First-principles data

Ir3RhCo6 (space group P3m1) was studied in DFT (PBEsol), where its magnetic moment equals 1.01 μB/atom.
TiReS4 (space group P-3m1) was studied in LAK, where its magnetic moment equals 0.14 μB/atom.
Within TM, VGa₄ (space group Im-3m, no. 229) (in the unit cell of MnGa₄) is found to have a magnetic moment of 0.10 μB/atom.
Within HSE06 hybrid DFT, L12 FePd3 (space group Pm-3m) is found to have a magnetic moment of 1.16 μB/atom. Experimentally, it has a saturation moment per atom of 1.09 μB (experimental moment per formula unit).